{"formula": "Mg2SnSiN4 (1 0 0)", "sg": "I-4", "case": "d_slab = 11.8 Å", "xc": "TPSS", "calculated direct band gap [eV]": 0.262}
{"formula": "InB3P2Sb2", "sg": "R3m", "xc": "GGA-PBE", "volume [Å³/atom]": 18.5}
{"formula": "FeSb2", "sg": "Pnnm", "case": "(001) surface, 6.2 Å film", "xc": "GGA-PBEsol", "remark": "doubtful", "density of states N(E) averaged over approximately EF ± 0.2 eV [states/eV per atom]": 0.928}
{"formula": "NiCu6", "sg": "C2/m", "case": "(100) surface, 8.4 Å film", "xc": "GGA-PBE", "work function Φ [eV]": 4.56}
{"formula": "RuAl", "sg": "P4/mmm", "case": "Au-for-Ru substitution, +3% (001) epitaxial strain, dopant fraction 1/16", "xc": "LDA", "remark": "doubtful: it includes the strain energy of another functional's geometry", "substitutional energy [eV]": -0.48}
{"formula": "InGaN2 (11-20)", "sg": "P3m1", "case": "d_slab = 10.1 Å", "experiment": "In0.5Ga0.5N (alloy, wurtzite, P63mc): band gap 1.75 eV (film, 295 K, optical absorption)", "xc": "GGA-PBEsol", "calculated direct band gap [eV]": 0.749}
{"formula": "VS2", "sg": "R-3m", "case": "sheet, 1 layer", "xc": "PBE+D3(BJ)", "energy of cleavage [J/m²]": 0.58}
{"formula": "LaIrSi3", "sg": "I4mm", "case": "neutral vacant Si site (4-fold site), 25 atoms per supercell", "xc": "r²SCAN", "mean radial displacement of the defect's first coordination shell (positive outward) [Å]": 0.061, "maximum host-atom displacement [Å]": 0.093}
{"formula": "Ge2BiSbTe2Se3", "sg": "Cm", "xc": "GGA-PBEsol", "volume [Å³/atom]": 27.7}
{"formula": "CsK3I2Br2", "sg": "I4/mmm", "xc": "PBEsol+D3(BJ)", "effective mass of electrons [m0]": 0.35}
{"formula": "Si3CGe2", "sg": "P3m1", "case": "neutral C self-interstitial, 24-atom simulation cell, with respect to the elemental phases", "xc": "GGA-PBE", "remark": "doubtful: it includes the strain energy of another functional's geometry", "defect formation energy [eV]": 1.45}
{"formula": "rock-salt CdS (1 1 0)", "case": "d_slab = 13.3 Å", "xc": "WC", "remark": "doubtful: it includes the strain energy of another functional's geometry", "γ_surf [J/m²]": 0.72}